Simulation summary

We ran r2SCAN+D3(BJ) on hexachlorobenzene (C₆Cl₆) (+1% biaxial strain in the (100) plane, other dimensions held) and found that its theoretical lowest direct bandgap is 3.639 eV.
When SrCa3Po4 [Pm-3m] (+0.5% biaxial strain in the (110) plane) is calculated with PBEsol, the theoretical lowest direct bandgap is 1.256 eV.
We ran HSE06+D3(BJ) on Ti2I3Br3 [Amm2] (remark: doubtful) and found that its theoretical lowest direct bandgap is 1.297 eV.
When SiS [#36] (+1.5% uniaxial strain along [100]) is calculated with LDA (remark: doubtful: the cells may differ in a second way, such as a distortion that only some of them made, so their differences needn't come from the stated change), the theoretical lowest direct bandgap is 0.739 eV.
We ran HSE06 on Li3VO4 [P2/c] and found that its theoretical lowest direct bandgap is 3.860 eV and its harmonic average of the effective mass of holes over crystal directions is 1.363 mₑ. When Li3VO4 (Pmn21) is measured, the optical gap is 3.87 eV (single crystal, UV-visible transmission edge).
When AcLaTl₂Te₃Se [#12] (+0.5% biaxial strain in the (001) plane) is calculated with PBE0, the theoretical lowest direct bandgap is 2.707 eV.
When C₄H₄FN₃O [#14] is calculated with rVV10, the theoretical lowest direct bandgap is 3.237 eV.
We ran r²SCAN on Cd₂STe [#160] and found that its theoretical lowest direct bandgap is 0.417 eV.
When Kr [#166] is calculated with MS1, the theoretical lowest direct bandgap is 8.113 eV. In experiments on Kr (solid, Fm-3m), the band gap is 11.7 eV (20 K, optical absorption).
We ran rev-vdW-DF2 on Ge₂Zn₂SeTe₃ [#156] (on the lattice of Sn2Zn2SeTe3) (remark: doubtful: the gap is so narrow that the bands may be crossed or inverted) and found that its theoretical lowest direct bandgap is 0.026 eV.
When CaAg₂Se₂ [#164] is calculated with WC, the theoretical lowest direct bandgap is 0.410 eV.
We ran HSE06 on ZnAl₄As₄S [#160] (-3.6% biaxial strain in the (0001) plane, other dimensions held) and found that its theoretical lowest direct bandgap is 2.364 eV, its harmonic average of the effective mass of holes over crystal directions is 0.343 mₑ, its strain energy is 36.02 meV per atom and its average in-plane stress (tensile positive) is -7.702 GPa.